{"compound": "SrCaCu₂F₈", "space_group": "I422", "system": "same cell size and shape as SrCaAg₂F₈", "method": "r2SCAN meta-GGA", "mean distance to the nearest neighbour [Å]": 2.023, "mean distance from the Cu site to its 4 nearest neighbours [Å]": 1.926}
{"compound": "Sc2GeSe", "space_group": "Fmmm", "method": "DFT (PBEsol)", "volume [Å³/atom]": 20.1}
{"compound": "BiRuO₃", "space_group": "Pm-3m", "method": "r2SCAN meta-GGA", "reflectance at 589 nm [%]": 45.54, "refractive index at 589 nm": 2.392, "extinction coefficient at 589 nm": 2.462, "refractive index at 193 nm": 2.392, "extinction coefficient at 193 nm": 2.228}
{"compound": "NiCu₆", "space_group": "R-3", "method": "HSE06 hybrid DFT", "volume [Å³/atom]": 11.7}
{"compound": "HfCr4Al3", "space_group": "P4/mmm", "method": "PET-OMat-S (machine-learned potential)", "energy of formation [eV/atom]": 0.03}
{"compound": "C₆H₈N₈O₈", "space_group": "C2/m", "method": "r2SCAN+D3(BJ)", "hole mass (harmonic mean over directions) [m_e]": 1.276}
{"compound": "antiperovskite Sr3SnO", "space_group": "Pm-3m", "method": "PET-OMat-S (machine-learned potential)", "shear modulus (Hill average) [GPa]": 32.67, "Young's modulus (Hill average) [GPa]": 78.15, "elastic constant C11 [GPa]": 79.88, "elastic constant C12 [GPa]": 24.31, "elastic constant C44 [GPa]": 36.41, "Poisson's ratio (Hill average)": 0.196}
{"compound": "BaEuCu2Se2F2", "space_group": "P4mm", "system": "+1% biaxial strain in the (001) plane", "method": "r2SCAN meta-GGA", "net moment [μB/atom]": 0.87}
{"compound": "YMnCuP2", "space_group": "I-4m2", "method": "RPA@PBEsol", "remark": "not the ground state; doubtful: it includes the strain energy of another functional's geometry", "energy of formation [eV/atom]": -0.75}
{"compound": "SnGeSe", "space_group": "P4/nmm", "method": "r2SCAN meta-GGA", "energy of formation [eV/atom]": 0.03}
{"compound": "VPdPt", "space_group": "Pmmn", "method": "PET-OMat-S (machine-learned potential)", "energy relative to the Pmmm order [meV/atom]": 2.129}
{"compound": "Cd₂Hg₄S₃Se₃", "space_group": "P3m1", "system": "under biaxial strain of +1.2% in the (0001) plane", "method": "PET-OMat-S (machine-learned potential)", "energy relative to the unstrained cell [meV/atom]": 2.040, "mean in-plane stress, positive in tension [GPa]": 0.945}
{"compound": "NaBiSn2O6", "space_group": "P4/mmm", "method": "r2SCAN meta-GGA", "energy of formation [eV/atom]": -1.62}
{"compound": "Co2Pt2NiAl5", "space_group": "Amm2", "system": "+2.4% uniaxial strain along [010], other dimensions held", "method": "HSE06 hybrid DFT", "remark": "doubtful", "largest spin moment on one atom [μB]": 1.408}
{"compound": "Lu₂TeS", "space_group": "P6₃/mmc", "method": "PET-OMat-S (machine-learned potential)", "elastic Debye temperature [K]": 246.2}
{"compound": "Cs₂TeO₄", "space_group": "I4/mmm", "method": "r2SCAN meta-GGA", "elastic Debye temperature [K]": 292.6}
{"compound": "SiC", "space_group": "P3m1", "system": "+2.25% shear strain between [11-20] and [0001]", "method": "GFN1-xTB (tight binding)", "mean electron mass [m_e]": 0.60, "lab value": "unstrained SiC (α, P63mc): electron mass 0.6 m_e (averaged effective mass)"}
{"compound": "C₅H₅BrNO₄Re", "space_group": "P-1", "system": "at 2 gigapascals", "method": "CAM-B3LYP", "calculated smallest direct gap [eV]": 7.160}
{"compound": "SnS₂", "space_group": "R-3m", "method": "r2SCAN+D3(BJ)", "mean electron mass [m_e]": 0.50}
{"compound": "GaAl4As4Sb", "space_group": "Imm2", "system": "-0.75% biaxial strain in the (001) plane", "method": "LC-ωPBE", "remark": "doubtful: the k-mesh, or the interpolation on it, may be too coarse", "calculated band gap [eV]": 7.32}
{"compound": "NiAs-type NbS", "space_group": "P63/mmc", "system": "started as NiAs type", "method": "DFT-LDA", "elastic Debye temperature [K]": 543.5}
{"compound": "BaCrF6", "space_group": "Fm-3m", "method": "DFT (PBEsol)", "bulk modulus [GPa]": 46}
{"compound": "scheelite SrWO₄", "system": "under biaxial strain of -3.6% in the (110) plane", "method": "HSE06+BSE", "binding energy of the lowest direct exciton [eV]": 1.626, "energy of the lowest bright exciton [eV]": 4.594, "refractive index at 589 nm with excitons": 1.972, "lab value": "unstrained SrWO4 (I41/a): refractive index 1.8618 (at 589 nm, in the basal plane)"}
{"compound": "Fr2TeCl6", "space_group": "Fm-3m", "system": "+2.4% biaxial strain in the (110) plane", "method": "LAK", "volume [Å³/atom]": 34.2}
{"compound": "Pt₂TaS₆", "space_group": "C2/m", "method": "rVV10+SOC", "density of states within about 0.2 eV of the Fermi level [states/eV per atom]": 0.573}
{"compound": "HfNb₂WO₁₀", "space_group": "P4", "system": "at 10 gigapascals", "method": "DFT-LDA", "calculated smallest direct gap [eV]": 1.814}
{"compound": "Zr₃GaC", "space_group": "Pm-3m", "method": "PET-OMat-S (machine-learned potential)", "longitudinal speed of sound in a polycrystal [km/s]": 5.892, "transverse speed of sound in a polycrystal [km/s]": 3.183, "elastic Debye temperature [K]": 401.1}
{"compound": "monoclinic AgCNS", "system": "uniaxially strained by +3% along [100], zero transverse strain", "method": "r2SCAN meta-GGA", "mean distance to the nearest neighbour [Å]": 1.527, "shortest distance from S to its first shell of neighbours [Å]": 1.640, "longest distance from S to its first shell of neighbours [Å]": 1.640}
{"compound": "Mn₂Co₄AlGe", "space_group": "R-3m", "method": "DFT (PBEsol)", "energy of formation [eV/atom]": -0.32}
{"compound": "Rb₂Na₂Pb₄SbAs₃", "space_group": "Cm", "method": "DFT (PBEsol)", "volume [Å³/atom]": 32.4}
{"compound": "ZrV2", "space_group": "P6/mmm", "method": "r2SCAN meta-GGA", "volume [Å³/atom]": 16.8, "lab value": "ZrV2 (Fd-3m): volume 17.23 Å³/atom (diffraction)"}
{"compound": "As₂Se₃", "space_group": "Pnma", "method": "r2SCAN+D3(BJ)", "calculated band gap [eV]": 0.89, "lab value": "As2Se3 (amorphous): optical gap 1.7 eV (optical absorption edge)"}